Computed values

According to r2SCAN meta-GGA, Ru₂Si₂Y [I4/mmm, tetragonal] has a ħω_p,a of 4.2 eV and a plasma energy along the c axis of 5.5 eV.
At the r2SCAN + SOC level, p-type conduction in BaGe₃Mg₄ [P4/mmm, tetragonal] (remark: The undoped crystal's own electrons and holes change the coefficient by 10 μV/K or more up to 10²⁰ per cm³ at 300 K, up to 10²¹ at 600 K and up to 10²¹ at 900 K, and the second set's often at heavier doping and lower temperature too. Those values hang on the overlap, and on giving electrons and holes the same relaxation time. r2SCAN can close a real gap. HSE06 gives these bands no gap) shows a 300 K Seebeck coefficient when doped to 1e+18 carriers per cubic centimeter of 32 μV K⁻¹, a 300 K Seebeck coefficient when doped to 1e+19 carriers per cubic centimeter of 33 μV K⁻¹, a 300 K Seebeck coefficient when doped to 1e+20 carriers per cubic centimeter of 41 μV K⁻¹ and a 300 K Seebeck coefficient when doped to 1e+21 carriers per cubic centimeter of 48 μV K⁻¹.
At the r2SCAN meta-GGA level, NbNiB [Cmcm] (remark: without LO-TO splitting) shows a highest Γ-point phonon frequency of 789 1/cm.
According to r2SCAN meta-GGA, scandium aluminate perovskite [Pnma, orthorhombic] has a one-dimensional rms displacement of Sc atoms at 298 K of 0.062 angstrom, a one-dimensional rms displacement of Al atoms at 298 K of 0.055 angstrom and a one-dimensional rms displacement of O atoms at 298 K of 0.064 angstrom.
According to HSE06 hybrid DFT, CaPbF₆ (calcium hexafluoroplumbate) [Fm3̄m, cubic] has a high-frequency dielectric constant of 1.91, an index of refraction (n) of 1.38, a birefringence magnitude of 0.000, a reflectivity below the band gap of 0.026 and an electronic polarisability of 8.89 Å³ per formula unit.
At the r2SCAN+U level, NiV₂O₆ (nickel metavanadate) [P1̄, triclinic] (300 K) shows an upper cut-off frequency enclosing 50% of the integrated spectral thermal conductivity κ(ω) for 100 nm grains of 88 1/cm and an upper cut-off frequency enclosing 90% of the integrated spectral thermal conductivity κ(ω) for 100 nm grains of 240 1/cm.
At the r2SCAN meta-GGA level, W3P [I-42m] shows an electronic density of states N(EF) with SO coupling of 0.58 per eV per atom and a cohesive energy with SOC of 6.63 eV atom⁻¹.
According to HSE06 + SOC, electron transport in As₃Ga₄Sb [P4̄3m, cubic] has a 300 K Seebeck coefficient when doped to 1e+18 carriers per cubic centimeter of -155 μV K⁻¹, a 300 K Seebeck coefficient when doped to 1e+19 carriers per cubic centimeter of -50 μV K⁻¹ and a 300 K Seebeck coefficient when doped to 1e+20 carriers per cubic centimeter of -49 μV K⁻¹.
At the r2SCAN meta-GGA level, Pd₃S₄Y [Pm3̄n, cubic] shows a largest phonon frequency in the Brillouin zone of 371 1/cm, an average phonon frequency ⟨ω⟩ of 197 1/cm, a ΘD from the first moment of the phonon DOS of 377 K, a largest gap in the vibrational density of states (VDOS) of 0 1/cm, a ZPVE of 36.6 meV atom⁻¹ and a specific heat capacity at constant volume cV (T = 298 K) of 0.339 J/(g K).
At the r2SCAN meta-GGA level, hexagonal lanthana [P3̄m1, trigonal] shows a V/N of 16.4 Å^3/atom. Experimentally, La2O3 (Ia-3) has a volume of 18.62 Å³/atom (diffraction).
At the r2SCAN meta-GGA level, Ba₃Ga₂N₄ [Pnna, orthorhombic] shows a Frohlich constant for electrons of 1.58, an Eb (electron polaron) of 62 meV, an electron polaron mass of 0.54 mₑ and an average LO phonon energy of 38 meV.
According to r2SCAN meta-GGA, Mg₁₅Si [P6̄m2, hexagonal] has a percentage change in lattice constant a for a volume change of 1% of 0.34 and a Δc/c (%) per 1% ΔV/V of 0.32.
According to r2SCAN+rVV10, Se₁₀VW₄ [R3m, rhombohedral] (300 K) has an upper cut-off frequency enclosing 50% of the integrated spectral thermal conductivity κ(ω) for 100 nm grains of 81 1/cm and an upper cut-off frequency enclosing 90% of the integrated spectral thermal conductivity κ(ω) for 100 nm grains of 123 1/cm.
At the r2SCAN + SOC level, p-type conduction in sulphohalite (ClFNa₆O₈S₂) (remark: The holes are so heavy that they may hop rather than move in bands, which the calculation assumes) shows a maximum PF/τ at 300 K of 4.9 ×10¹⁰ W/(m K² s), a maximum PF/τ at 600 K of 7.2 ×10¹⁰ W/(m K² s) and a maximum PF/τ at 900 K of 7.3 ×10¹⁰ W/(m K² s).
At the r2SCAN meta-GGA level, Al₂La₄O₉ [P2₁/c, monoclinic] (600 K) shows a κL along a of 1.6 W/m-K, a phonon thermal conductivity along b of 1.3 W/m-K and a lattice thermal conductivity κl in the c direction of 1.4 W/m-K.
At the r2SCAN+rVV10 level, Al₂BiSb [I4̄2d, tetragonal] (300 K) shows an a-axis κph within one 100 nm crystallite of 6.5 W/m-K, an intragranular κ_lat along the b axis (grain size 100 nm) of 6.5 W/m-K and an intragrain lattice thermal conductivity along c for a grain size of 100 nm of 5.5 W/m-K.